Simulation summary

compound; space group; case; functional; remark; result; lab value
BeAg₂TiS₄; I4̄2m; -3% uniaxial strain along [100]; DFT-HSE06; -; "lattice constant c 11.88 Å; density 4.121 g/cm³; mean distance to the nearest neighbour 2.256 Å; shortest distance from Ti to its first shell of neighbours 2.278 Å; longest distance from Ti to its first shell of neighbours 2.278 Å; mean transverse strain 1.217 %"; -
Hg₂Mg₂Se₃Te; P4̄m2; +0.8% biaxial strain in the (100) plane; DFT-HSE06; -; "lattice constant c 12.23 Å; density 5.731 g/cm³; mean distance to the nearest neighbour 2.651 Å; shortest distance from Hg to its first shell of neighbours 2.694 Å; longest distance from Hg to its first shell of neighbours 2.809 Å; strain normal to the (100) plane -0.706 %"; -
FeGa₂O₄; P3̄m1; -; rVV10; doubtful; lattice constant c 9.383 Å; -
Ba₂LaTaO₆; R3̄; -2.4% biaxial strain in the (10-10) plane; DFT-HSE06; -; "lattice constant c 14.44 Å; density 7.305 g/cm³; mean distance to the nearest neighbour 2.168 Å; shortest distance from Ba to its first shell of neighbours 2.694 Å; longest distance from Ba to its first shell of neighbours 2.752 Å; strain normal to the (10-10) plane 2.330 %"; -
2H-YCuO2; P63/mmc; -1.6% biaxial strain in the (10-10) plane; DFT-r2SCAN; -; "lattice constant c 11.19 Å; density 5.085 g/cm³; mean distance to the nearest neighbour 1.914 Å; shortest distance from Y to its first shell of neighbours 2.261 Å; longest distance from Y to its first shell of neighbours 2.283 Å; strain normal to the (10-10) plane 1.367 %"; unstrained YCuO2 (P63/mmc): a = 3.522, c = 11.42 Å (powder)
Mg₂Zn₃SSe₄; R3m; -0.8% biaxial strain in the (10-10) plane; DFT-HSE06; -; "lattice constant c 49.61 Å; density 4.188 g/cm³; mean distance to the nearest neighbour 2.451 Å; shortest distance from Zn to its first shell of neighbours 2.340 Å; longest distance from Zn to its first shell of neighbours 2.481 Å; strain normal to the (10-10) plane 0.700 %"; -
Zn₃WN₄; I4̄2m; -3% biaxial strain in the (100) plane; DFT-r2SCAN; -; "lattice constant c 8.855 Å; density 7.621 g/cm³; mean distance to the nearest neighbour 1.926 Å; shortest distance from N to its first shell of neighbours 1.872 Å; longest distance from N to its first shell of neighbours 2.033 Å; strain normal to the (100) plane 3.485 %"; -
Mg₃BN₃; P6₃/mmc; +1.6% biaxial strain in the (10-10) plane; DFT-HSE06; -; "lattice constant c 16.27 Å; density 2.369 g/cm³; mean distance to the nearest neighbour 1.748 Å; shortest distance from N to its first shell of neighbours 1.340 Å; longest distance from N to its first shell of neighbours 2.068 Å; strain normal to the (10-10) plane -1.390 %"; "Mg3BN3 (hexagonal, Mg3BN3(I), low-pressure phase, P63/mmc): density 2.39 g/cm³; unstrained Mg3BN3 (P63/mmc): a = 3.545, c = 16.035 Å (diffraction)"
CsZnAs; P4/nmm; -; DFT-r2SCAN; doubtful: two programs disagree under PBEsol; lattice constant c 8.876 Å; -
RbSrCO₃F; P6̄m2; +2% biaxial strain in the (10-10) plane; DFT-r2SCAN; -; "lattice constant c 4.890 Å; density 3.505 g/cm³; mean distance to the nearest neighbour 1.861 Å; shortest distance from F to its first shell of neighbours 2.445 Å; longest distance from F to its first shell of neighbours 2.445 Å; strain normal to the (10-10) plane -1.245 %"; unstrained RbSrCO3F (P-6m2): a = 5.3, c = 4.79 Å
wurtzite CdSe; P63mc; +1% biaxial strain in the (10-10) plane; DFT-r2SCAN; -; "lattice constant c 7.149 Å; density 5.457 g/cm³; mean distance to the nearest neighbour 2.659 Å; shortest distance from Cd to its first shell of neighbours 2.659 Å; longest distance from Cd to its first shell of neighbours 2.672 Å; strain normal to the (10-10) plane -1.117 %"; "unstrained CdSe (hexagonal, P63mc): density 5.67 g/cm³; unstrained CdSe (wurtzite, P63mc): a = 4.299, c = 7.011 Å"
TiV₂MoO₆; R3; -2.4% biaxial strain in the (11-20) plane; DFT-r2SCAN; doubtful; "lattice constant c 13.96 Å; density 5.529 g/cm³; strain normal to the (11-20) plane 3.421 %"; -
BaScSiF; P4/nmm; +1.5% biaxial strain in the (100) plane; DFT-HSE06; -; "lattice constant c 9.514 Å; density 3.697 g/cm³; mean distance to the nearest neighbour 2.694 Å; shortest distance from Ba to its first shell of neighbours 2.687 Å; longest distance from Ba to its first shell of neighbours 2.729 Å; strain normal to the (100) plane -0.811 %"; -
beta-MoSi2; P6222; -2.4% biaxial strain in the (10-10) plane; DFT-r2SCAN; -; "lattice constant c 6.419 Å; density 6.562 g/cm³; mean distance to the nearest neighbour 2.500 Å; shortest distance from Si to its first shell of neighbours 2.494 Å; longest distance from Si to its first shell of neighbours 2.712 Å; strain normal to the (10-10) plane 1.289 %"; "unstrained MoSi2 (CrSi2 type, hexagonal, P6222): a = 4.596, c = 6.55 Å (300 K); unstrained MoSi2 (β, CrSi2 type, P6222): density 6.32 g/cm³"
MgAl₂GeN₄; I4̄2m; -1.5% biaxial strain in the (100) plane; DFT-r2SCAN; -; "lattice constant c 8.589 Å; density 3.955 g/cm³; mean distance to the nearest neighbour 1.891 Å; shortest distance from N to its first shell of neighbours 1.861 Å; longest distance from N to its first shell of neighbours 2.044 Å; strain normal to the (100) plane 1.506 %"; -
KNaTiF₆; P312; +1% biaxial strain in the (10-10) plane; DFT-r2SCAN; -; "lattice constant c 5.427 Å; density 2.493 g/cm³; mean distance to the nearest neighbour 2.009 Å; shortest distance from F to its first shell of neighbours 1.875 Å; longest distance from F to its first shell of neighbours 1.878 Å; strain normal to the (10-10) plane -0.881 %"; -